Simulation summary

At the EAM (force field) level, Pd3Fe (C2/m) shows a bulk modulus of 195 GPa. Experimentally, Pd3Fe (atomically ordered cubic (Cu3Au type), Pm-3m) has a bulk modulus of 188 GPa (single crystal, high-pressure single-crystal neutron diffraction).

At the PBE level, CaCdCo4O8 (F-43m) shows a volume of 10.8 Å³ per atom.

At the r2SCAN+rVV10 level, Li₂BrI (R3m) (remark: doubtful) shows a hole mass (harmonic mean over directions) of 0.858 m_e.

According to PBE, IrPtSi (F4̄3m) has a density of states within about 0.2 eV of the Fermi level of 0.691 states/eV per atom and a mean Fermi velocity of 3.587 10⁵ m/s.

According to PBE, In₂Pt (I4/mcm) has a volume of 21.2 Å³ per atom. When In2Pt (Fm-3m) is measured, the volume is 21.37 Å³/atom (diffraction).

According to r2SCAN, NiTiSi₄ (Amm2) (under 5 GPa) has a longest distance from Ni to its first shell of neighbours of 2.670 Å and a change in volume of -3.830 %.

According to MACE-MPA-0+D3(BJ) (machine-learned potential), LaLuO3 (P-3m1) (at 3 GPa) has a volume of 13.9 Å³ per atom.

At the vdW-DF-cx level, Ag2V3S6Te (P-62m) shows a density of states within about 0.4 eV of the Fermi level of 0.434 states/eV per atom.

According to LDA, InPd₂P (Pmn2₁) (remark: doubtful: it includes the strain energy of another functional's geometry) has a formation energy of -0.47 eV per atom.

According to PBE, a freestanding sheet of TiTe₂ has a work function of 4.84 eV.

According to PBEsol, MgSiO3 (R3c) (-1.6% uniaxial strain along [1-100]) has a lowest optical phonon at the zone centre (negative if imaginary) of 273.0 cm⁻¹.

According to rev-vdW-DF2, TiZr₂HfS₈ (P3m1) has a volume of 21.4 Å³ per atom.